Simulation summary

Q: What does r²SCAN give for Ba₂PtGaO₆ [R-3m, #166]?
A: The spin wave stiffness is 487 meV Å² and the exchange stiffness is 1.4 pJ/m.

Q: What does GW (G0W0@r²SCAN) give for wurtzite-derived beta-CuGaO₂?
A: The theoretical band gap is 1.20 eV.
In the lab, it shows a band gap of 1.47 eV (powder, diffuse reflectance absorption edge).

Q: What does HSE06 give for a native Mg interstitial (Mgᵢ) in Mg₂SiO₄ [Cmc2₁, #36] (remark: further charges may be stable)?
A: The transition level above valence band (+2/0) is 4.35 eV and the transition level below conduction band (+2/0) is 2.39 eV.

Q: What does r²SCAN+rVV10 with HSE06 band edges give for R3c BiAlO3(11-20) on F-43m AlP(110)?
A: The conduction offset (film less substrate) is -0.49 eV.

Task: estimate the r²SCAN result for BeGeAsP [I2₁2₁2₁, #24].
Answer: rms displacement along one axis at 0 K (Be) 0.066 Å, rms displacement along one axis at 0 K (Ge) 0.039 Å, rms displacement along one axis at 0 K (As) 0.039 Å and rms displacement along one axis at 0 K (P) 0.047 Å

Task: estimate the HSE06+SOC result for rocksaline MgMoN₂.
Answer: undoped Seebeck coefficient (600 K) 66 μV/K and undoped Seebeck coefficient (900 K) 41 μV/K

Task: estimate the r²SCAN result for the 193Ir Mössbauer spectrum of LaRhIrSi2 [I-4m2].
Answer: quadrupole splitting (Ir) -1.17 mm/s, field gradient Vzz (Ir) -7.59 ×10²¹ V/m² and field gradient's asymmetry (Ir) 0.00

Q: What does r²SCAN give for Y₃ReO₇ [C222₁, #20]?
A: The mean field temperature is 134 K, the Curie Weiss temperature is -106 K, the magnon bandwidth is 41 meV, the fastest magnon speed is 21 km/s and the slowest magnon speed is 5.8 km/s.

Task: estimate the r²SCAN result for MnAu₃Zn₅ [P6₃/mcm, #193].
Answer: field gradient Vzz (Au) -13.3 ×10²¹ V/m² and field gradient's asymmetry (Au) 0.81

Task: estimate the r²SCAN with HSE06 band edges result for substitutional Fe on the Hf site (Fe_Hf) in Hf₂ON₂ [P1, #1] (1a position (0.53, 0.76, 0.72), optimal growth conditions for forming this defect) (remark: further charges may be stable).
Answer: formation energy with Fermi level at valence band top (charge +2) 3.77 eV, formation energy with Fermi level at valence band top (charge +1) 3.10 eV, formation energy with Fermi level at valence band top (charge 0) 3.50 eV, formation energy with Fermi level at valence band top (charge -1) 4.45 eV, formation energy with Fermi level at valence band top (charge -2) 6.61 eV and formation energy with Fermi level at valence band top (charge -3) 9.99 eV

Q: What does r²SCAN give for glassy Co₆₅B₂₉Nb₆ (remark: a learned potential made the glass; the density missed its lab check)?
A: The mean coordination by solid-angle shells is 11.905 and the mean bond length by solid-angle shells is 2.384 Å.

Task: estimate the r²SCAN result for recoil-free γ-ray resonance absorption by gold-197 in Nb₂FeAu [P4/mmm, #123].
Answer: quadrupole splitting (Au) -1.41 mm/s, field gradient Vzz (Au) -13.3 ×10²¹ V/m² and field gradient's asymmetry (Au) 0.18

Task: estimate the r²SCAN+rVV10 result for a film of Cu₃VS₄(110) [P-43m] on InGaSb₂(100) [P-4m2] [zincblende (110)].
Answer: work of separation 0.53 J/m² and interface dipole 1.61 eV

Q: What does r²SCAN+rVV10 with HSE06 band edges give for a native Cd interstitial (Cdᵢ) in ordered Mg₀.₂Cd₀.₈Se [I-4, #82] (under the most favorable growth conditions for the defect) (remark: further charges may be stable)?
A: The formation energy with Fermi level in mid gap is 0.44 eV.

Q: What does r²SCAN+rVV10 give for a film of RbHgF₃(100) [Pm-3m] on CuRhO₂(10-14) [R-3m]?
A: The work of separation is 0.82 J/m² and the interface dipole is -0.73 eV.

Q: What does r²SCAN with HSE06 band edges give for substitutional Si on the Nb site (Si_Nb) in ζ-Nb₂O₅ (under the most favorable growth conditions for the defect)?
A: The formation energy with Fermi level at valence band top (charge +3) is -1.96 eV, the formation energy with Fermi level at valence band top (charge +2) is 0.56 eV, the formation energy with Fermi level at valence band top (charge +1) is 2.01 eV, the formation energy with Fermi level at valence band top (charge 0) is 3.31 eV and the formation energy with Fermi level at valence band top (charge -1) is 4.54 eV.

Task: estimate the r²SCAN with HSE06 band edges result for a native Ba interstitial (Baᵢ) in BaZnO₂ [P3₁21, #152] (remark: further charges may be stable).
Answer: transition level above valence band (+1/0) 3.91 eV

Task: estimate the r²SCAN result for MgAu₂F₈ [I-4, #82].
Answer: field gradient Vzz (Au) -16.6 ×10²¹ V/m², field gradient's asymmetry (Au) 0.11, quadrupole coupling size (Au) 220 MHz and highest NQR line (Au) 110 MHz

Task: estimate the r²SCAN result for ScAgAu₄ [C2/m, #12].
Answer: field gradient's asymmetry (Ag) 0.81

Task: estimate the r²SCAN+rVV10 result for Pn-3m Cu2O(110) on F-43m InP(110).
Answer: work of separation 1.34 J/m² and interface dipole -0.32 eV

Q: What does r²SCAN give for TbTaO4 [C2/c]?
A: The hole polaron mass is 6.9 m_e.

Task: estimate the HSE06 result for a vacancy on the P sublattice (V_P) in InP (remark: further charges may be stable).
Answer: transition level above valence band (+1/-1) 1.06 eV and transition level below conduction band (+1/-1) 0.35 eV

Q: What does r²SCAN+SOC give for HfCrAl [Amm2]?
A: The magnetic anisotropy constant is 0.40 MJ/m³, the magnetic anisotropy energy is 0.13 meV per magnetic atom, the magnetic anisotropy field is 3.8 T, the magnetic hardness parameter is 2.65 and the bound on the energy product is 14 kJ/m³.

Q: What does r²SCAN give for Ca2NiIr3 [R-3m]?
A: The quadrupole coupling size (Ni) is 0.314 MHz, the highest NQR line (Ni) is 0.157 MHz, the field gradient Vzz (Ir) is -18.7 ×10²¹ V/m², the field gradient's asymmetry (Ir) is 0.60, the quadrupole coupling size (Ir) is 369 MHz and the highest NQR line (Ir) is 195 MHz.

Q: What does r²SCAN with HSE06 band edges give for substitutional Mg on the Ga site (Mg_Ga) in CaGaO(BO₃) [Ccc2, #37] (remark: further charges may be stable)?
A: The relaxation energy (electron capture at charge 0) is 1.24 eV.

Q: What does r²SCAN give for recoil-free γ-ray resonance absorption by ruthenium-99 in Sm₂RuGe₂ [C2/m, #12]?
A: The field gradient Vzz (Ru) is -4.50 ×10²¹ V/m² and the field gradient's asymmetry (Ru) is 0.73.

Q: What does r²SCAN give for NaPb₂IO₆ [P2₁/c, #14]?
A: The rms displacement at 298 K (Na, a) is 0.103 Å, the rms displacement at 298 K (Na, b) is 0.111 Å, the rms displacement at 298 K (Na, c) is 0.109 Å, the rms displacement at 298 K (Pb, a) is 0.117 Å, the rms displacement at 298 K (Pb, b) is 0.115 Å and the rms displacement at 298 K (Pb, c) is 0.112 Å.

Q: What does r²SCAN+SOC give for Ni₅Pt₆Ga [Cmmm, #65]?
A: The magnetic anisotropy constant is 1.67 MJ/m³, the magnetic anisotropy energy is 0.33 meV per magnetic atom, the magnetic anisotropy field is 9.4 T, the magnetic hardness parameter is 3.24 and the bound on the energy product is 40 kJ/m³.

Task: estimate the r²SCAN result for Cr₃MnAl₂ [P4mm, #99].
Answer: elastic constant (C13) 43.6 GPa and elastic constant (C33) 171 GPa

Q: What does HSE06 give for Ca on La's site next to N on O's site in rhombohedral LaAlO3 [R-3c] (remark: the host may rearrange around Ca_La–N_O(+1); the host may rearrange around Ca_La–N_O(0))?
A: The metastable transition level above valence band (+1/0) is 1.86 eV and the metastable transition level below conduction band (+1/0) is 3.61 eV.

Task: estimate the r²SCAN result for LiO₃ [Imm2, #44].
Answer: rms displacement at 298 K (Li, a) 0.135 Å, rms displacement at 298 K (Li, b) 0.138 Å, rms displacement at 298 K (Li, c) 0.154 Å, rms displacement at 298 K (O, a) 0.141 Å, rms displacement at 298 K (O, b) 0.101 Å and rms displacement at 298 K (O, c) 0.119 Å

Q: What does r²SCAN+rVV10 give for CsCoUS3 [Cmcm]?
A: The magnetic moment is 0.00 μB per atom.